Task: estimate the DFT (PBEsol) result for AlGaInP3 [Pc, No. 7] (2 + 2 superlattice).
Answer: ρ 3.853 g/cm^3, ⟨d_NN⟩ 2.383 Å, cell parameter a 9.696 Å, cell length b 7.912 Å, unit-cell parameter c 6.841 Å and lattice angle β of the conventional cell 90.04 deg

Q: What does rev-vdW-DF2 give for a 2D sheet of gallium monoselenide (two layers, parallel, Se over Se)?
A: The VBM depth below vacuum is 5.8 eV.

Task: estimate the DFT (PBE) result for tungsten mononitride [P6_3/mmc, No. 194].
Answer: volume 10 Å³ per atom
In the lab, WN (P-6m2) shows a volume of 10.23 Å³/atom (diffraction).

Task: estimate the DFT (PBE) result for TiTa2VC2 [Pm].
Answer: D(E) averaged from about 0.4 eV below to about 0.4 eV above E_F 0.475 states/eV per atom

Task: estimate the DFT (PBE) result for CdPb3Se4 [R-3m, No. 166].
Answer: effective mass of electrons 0.13 m0

Task: estimate the rSCAN result for a sheet of ZrS2 (two layers, turned 180°, S over Zr).
Answer: conduction band minimum below the vacuum level 5.4 eV

Task: estimate the r2SCAN meta-GGA result for AlIn2MnO6 [P-6m2, No. 187] (1 + 1 superlattice).
Answer: net magnetic moment μ 0.4 μ_B/atom

Task: estimate the PET-MAD-S 1.6 (machine-learned potential) result for Al2As3GaInSb [P1, No. 1] (1 + 1 superlattice).
Answer: modulus of rigidity (Hill average) 32.88 GPa, VRH Young's modulus 83.42 GPa and maximum zone-centre phonon frequency ω_max of the modelled cell 349.5 1/cm

Q: What does SevenNet-0 (machine-learned potential) give for BeFeNiSi [F-43m, No. 216]?
A: The compression modulus is 194 GPa.

Task: estimate the DFT-LDA result for a 2D sheet of stannic sulfide (two layers, turned 180°, S over Sn) (remark: doubtful).
Answer: VBM depth below vacuum 6.8 eV

Task: estimate the optB86b-vdW result for ordered W0.75Mo0.25 [P4_2/mmc, No. 131] (remark: doubtful: it includes the strain energy of another functional's geometry).
Answer: formation energy 0.1 eV/atom

Task: estimate the DFT-LDA result for antiperovskite Cu3NPd (remark: doubtful: it includes the strain energy of another functional's geometry).
Answer: formation energy 0.0 eV/atom